Calculated properties

PBEsol predicts that Ir4Cd (R-3m) has a volume per atom of 14.8 Å3/atom.

In experiments on GaN (P63mc), the volume is 11.52 Å³/atom (diffraction). PBEsol gives B1 GaN a volume per atom of 9.4 Å3/atom.

PBE gives Cd2Bi (P-6m2) a volume per atom of 27.6 Å3/atom.

SevenNet-l3i5 (machine-learned potential) gives Rb2BiPb3 (R-3m) a volume per atom of 38.2 Å3/atom.